trigonal SnSi₄C₅ (P3m1) / PET-OMAD-S (machine-learned potential) / G_H: 142.3 GPa / VRH-averaged elastic modulus E: 341.9 GPa / elastic tensor component C11: 400.6 GPa / elastic tensor component C12: 100.5 GPa / elastic tensor component C13: 59.71 GPa / elastic tensor component C33: 477.0 GPa
rhombohedral ZnCl₂ (R-3m) / r2SCAN+D3(BJ)-ATM / G_H: 12.86 GPa / VRH-averaged elastic modulus E: 33.10 GPa / elastic tensor component C11: 82.88 GPa / elastic tensor component C12: 32.93 GPa / elastic tensor component C13: 7.86 GPa
monoclinic LaNbO₄ (P2/c) / r²SCAN / G_H: 57.00 GPa / VRH-averaged elastic modulus E: 151.0 GPa / ν (Hill average): 0.325 / longitudinal wave velocity of the polycrystalline aggregate: 6.083 km/s / isotropic aggregate V_S: 3.099 km/s
hexagonal HfTiN₂ (P-6m2) / SevenNet-l3i5 (machine-learned potential) / G_H: 127.7 GPa / VRH-averaged elastic modulus E: 332.0 GPa / elastic tensor component C11: 468.4 GPa / elastic tensor component C12: 185.6 GPa / elastic tensor component C13: 153.7 GPa / elastic tensor component C33: 572.0 GPa
trigonal GaAl₂As₃ (P3m1) / GGA-PBEsol / G_H: 40.67 GPa / VRH-averaged elastic modulus E: 102.6 GPa
rhombohedral TaVTe₂ (R-3m) / SevenNet-l3i5 (machine-learned potential) (remark: doubtful: it relaxed to a cell whose proportions differ from the given one's by over 8%) / G_H: 17.91 GPa / VRH-averaged elastic modulus E: 50.65 GPa / elastic tensor component C11: 125.1 GPa / elastic tensor component C12: 66.80 GPa / elastic tensor component C13: 92.96 GPa / elastic tensor component C33: 142.5 GPa
InGaPSb (Pmm2) / PET-MAD-S 1.6 (machine-learned potential) / G_H: 29.82 GPa / VRH-averaged elastic modulus E: 75.84 GPa / ν (Hill average): 0.272 / Vickers hardness (empirical model): 4.503 GPa / longitudinal wave velocity of the polycrystalline aggregate: 4.292 km/s / isotropic aggregate V_S: 2.404 km/s
α-Sn (Fd-3m) / GFN1-xTB (tight binding) / G_H: 17.07 GPa / VRH-averaged elastic modulus E: 46.69 GPa / elastic tensor component C11: 74.48 GPa / elastic tensor component C12: 50.83 GPa / elastic tensor component C44: 21.84 GPa / ν (Hill average): 0.367 [measured: C11 = 69.1 GPa (α (diamond cubic)), C12 = 33 GPa (inelastic neutron scattering data), C44 = 36.2 GPa (gray tin); Sn (I41/amd): shear modulus = 18.4 GPa (cast), Young's modulus = 50 GPa, Poisson's ratio = 0.34 (298 K)]
Cd2AsCl (P3m1) / GGA-PBEsol / G_H: 6.44 GPa / VRH-averaged elastic modulus E: 18.02 GPa / elastic tensor component C11: 63.01 GPa / elastic tensor component C12: 54.69 GPa / elastic tensor component C13: 18.94 GPa / elastic tensor component C33: 23.02 GPa
K2TaVO6 (P4/mmm) / PET-MAD-S 1.6 (machine-learned potential) / G_H: 129.5 GPa / VRH-averaged elastic modulus E: 315.7 GPa / elastic tensor component C11: 403.6 GPa / elastic tensor component C12: 83.78 GPa / elastic tensor component C13: 78.88 GPa / elastic tensor component C33: 391.6 GPa
tetragonal HfVNiSi₂ (I-4m2) / SevenNet-l3i5 (machine-learned potential) / G_H: 53.35 GPa / VRH-averaged elastic modulus E: 144.8 GPa / elastic tensor component C11: 188.9 GPa / elastic tensor component C12: 157.1 GPa / elastic tensor component C13: 133.9 GPa / elastic tensor component C33: 307.6 GPa
trigonal Ga₄Al₂NAs₅ (P3m1) / MACE-MPA-0 (machine-learned potential) / G_H: 27.39 GPa / VRH-averaged elastic modulus E: 73.13 GPa / elastic tensor component C11: 108.6 GPa / elastic tensor component C12: 64.66 GPa / elastic tensor component C13: 46.05 GPa / elastic tensor component C33: 134.2 GPa